Simulation summary

When hexagonal BaLa₄Al₃Si₇ (P-6m2) is calculated with PBEsol, the shear modulus of elasticity is 44 GPa and the Young's modulus E is 111 GPa.
We ran HSE06 on monoclinic VS (C2/m) and found that its calculated lowest direct bandgap is 2.37 eV.
When tetragonal NaAlGe₂P₄ (I-4) is calculated with r2SCAN, the compression modulus is 70 GPa.
When tetragonal Ca₂Pd₉Hg (1 1 3) (P4/mmm) is calculated with r2SCAN, the surface energy per unit area is 1.11 J/m^2.
When cubic RhPd₃Si₂ (Pn-3m) is calculated with r2SCAN, the shear modulus of elasticity is 70 GPa and the Young's modulus E is 187 GPa.
We ran r2SCAN on Na5NdO4 (Immm) and found that its compression modulus is 59 GPa.
We ran band alignment in G0W0 (on r2SCAN's bands) on triclinic Zr₂VW₂ReO₁₆ (0 0 1) (P-1) and found that its G0W0 ionization potential is 9.25 eV and its electron affinity χ of the lowest-energy surface from G_0W_0 is 5.09 eV.
When monoclinic Bi₂HgO₄ (C2/m) is calculated with r2SCAN+rVV10, the net magnetic moment μ is 0.00 μ_B/atom.
When trigonal Ni₂MnRe₂TeO₁₄ (P-31c) is calculated with r2SCAN+U+rVV10 (remark: the magnetic order is undecided), the net magnetic moment μ is 0.05 μ_B/atom.
We ran r2SCAN on monoclinic Ca₂Zr₃O₈ (0 0 1) (C2/m) and found that its surface energy per unit area is 0.96 J/m^2.
We ran r2SCAN on trigonal NaRhS₂ (0001) (P-3m1) and found that its surface energy per unit area is 0.73 J/m^2.
We ran r2SCAN on rhombohedral Ti₃GaAlC₂ (R3m) and found that its ΔH_f is -0.76 eV per atom.
We ran HSE06 on Cu4Ga3AlTe8 (P-4) and found that its calculated bandgap energy is 1.11 eV. As measured, CuAl0.25Ga0.75Te2 (alloy, I-42d) has a band gap of 1.34 eV (nanostructure).
We ran r2SCAN on tetragonal SrAl₂ThO₆ (I4/mmm) and found that its ΔH_f is -3.55 eV per atom.
When Ca8Ta16O31 (Cm) is calculated with HSE06, the calculated bandgap energy is 1.84 eV.
We ran r2SCANh on rhombohedral TiTa₂Sb(PO₄)₆ (R3) and found that its calculated lowest direct bandgap is 2.47 eV, its bandgap calculated with spin–orbit coupling (SOC) is 2.46 eV, its ρ is 3.87 g/cm^3 and its decomposition energy (negative if stable) is 9 meV atom⁻¹.
When CdBe3Se4 (Pmn21) is calculated with r2SCAN+rVV10, the atomic volume is 19.4 Å3/atom.
When Ba3InN3 (P63/m) is calculated with HSE06, the calculated lowest direct bandgap is 1.17 eV and the bandgap calculated with spin–orbit coupling (SOC) is 1.05 eV.
We ran PBEsol on cubic VW (1 1 0) (Fd-3m) and found that its work function is 4.87 eV.
When tetragonal Zr₆Pd₂Hg (I4/mmm) is calculated with r2SCAN, the shear modulus of elasticity is 46 GPa and the Young's modulus E is 124 GPa.
We ran r2SCAN+rVV10 on cubic Hg₃Te₂Br₂ (I2₁3) and found that its net magnetic moment μ is 0.00 μ_B/atom.
When cubic LaCuO₃ (3 1 0) (Pm-3m) is calculated with r2SCAN+U+rVV10, the surface energy per unit area is 1.67 J/m^2.
When orthorhombic IrSiTe (0 0 1) (Pbca) is calculated with RPBE (remark: on (001), nearest to Ir), the DFT-RPBE H₂ dissociation barrier starting from the gas-phase molecule is 0.19 eV and the RPBE energy of the H₂ dissociation transition state relative to the gas-phase molecule and clean surface is 0.19 eV.
When rhombohedral Ge₃Ir₂Te₃ (R-3) is calculated with r2SCAN+rVV10, the compression modulus is 110 GPa.